We ran r2SCAN meta-GGA on MnSc₃O₆ (space group R3̄) (remark: the magnetic order is undecided) and found that its largest atomic moment is 4.14 μB, its magnetisation is 0.40 T and its lead of parallel spins over the best other order is 2 meV per magnetic atom. We ran r2SCAN+rVV10 on EuTiO3 (space group Pm-3m) and found that its largest atomic moment is 6.67 μB, its magnetisation is 0.00 T, its size of the spin polarisation at Fermi level is 0.00 % and its lead of parallel spins over the best other order is -4 meV per magnetic atom. In experiments on EuTiO3 (I4/mcm), the saturation moment per atom is 1.386 μB (powder, in a saturating field, 1.3 K, saturation magnetisation above 1.4 T). When SrGd₂O₄ (space group Pnma) is calculated with r2SCAN meta-GGA, the largest atomic moment is 6.85 μB, the magnetisation is 0.00 T and the lead of parallel spins over the best other order is -3 meV per magnetic atom. Measurements on SrGd2O4 (Pnma) find an ordered moment of 6.8 μB (for Gd, 1.6 K, powder neutron diffraction). We ran r2SCAN+U on Sc₃VO₆ (space group Ia3̄) and found that its largest atomic moment is 1.58 μB, its magnetisation is 0.00 T and its lead of parallel spins over the best other order is -1 meV per magnetic atom. When pyrolusite (MnO₂) is calculated with B3LYP, the largest atomic moment is 2.49 μB, the magnetisation is 0.00 T and the lead of parallel spins over the best other order is -38.5 meV per magnetic atom. In experiments on it, the ordered moment is 2.34 μB (for Mn). We ran r2SCAN+U on Cu₃Co₃Te₂O₁₂ (space group I2₁3) and found that its largest atomic moment is 2.59 μB, its magnetisation is 0.16 T and its lead of parallel spins over the best other order is -9 meV per magnetic atom. We ran r2SCAN meta-GGA on Gd₂PdAl₆Si₄ (space group R3̄m) (remark: the magnetic order is undecided) and found that its largest atomic moment is 7.06 μB, its magnetisation is 0.66 T, its size of the spin polarisation at Fermi level is 8 % and its lead of parallel spins over the best other order is 1 meV per magnetic atom. We ran r2SCAN meta-GGA on MgTi₃O (space group Cmcm) (remark: the magnetic order is undecided) and found that its largest atomic moment is 0.23 μB, its magnetisation is 0.00 T, its size of the spin polarisation at Fermi level is 0.00 % and its lead of parallel spins over the best other order is -3 meV per magnetic atom. When Ta₂VB₄ (space group Immm) is calculated with r2SCAN meta-GGA (remark: the magnetic order is undecided), the largest atomic moment is 0.07 μB, the magnetisation is 0.01 T, the size of the spin polarisation at Fermi level is 2 % and the lead of parallel spins over the best other order is 0.0 meV per magnetic atom. When ZrMnIr (space group Cmcm) is calculated with r2SCAN meta-GGA, the largest atomic moment is 3.25 μB, the magnetisation is 0.03 T, the size of the spin polarisation at Fermi level is 1 % and the lead of parallel spins over the best other order is -70 meV per magnetic atom. We ran r2SCAN meta-GGA on ZrCd (space group P4/mmm) (remark: the magnetic order is undecided) and found that its largest atomic moment is 0.49 μB, its magnetisation is 0.00 T, its size of the spin polarisation at Fermi level is 0.00 % and its lead of parallel spins over the best other order is -4 meV per magnetic atom. We ran r2SCAN meta-GGA on Fe₅Co₆Si (space group Immm) and found that its largest atomic moment is 3.14 μB, its magnetisation is 2.18 T, its size of the spin polarisation at Fermi level is 5 % and its lead of parallel spins over the best other order is 157 meV per magnetic atom.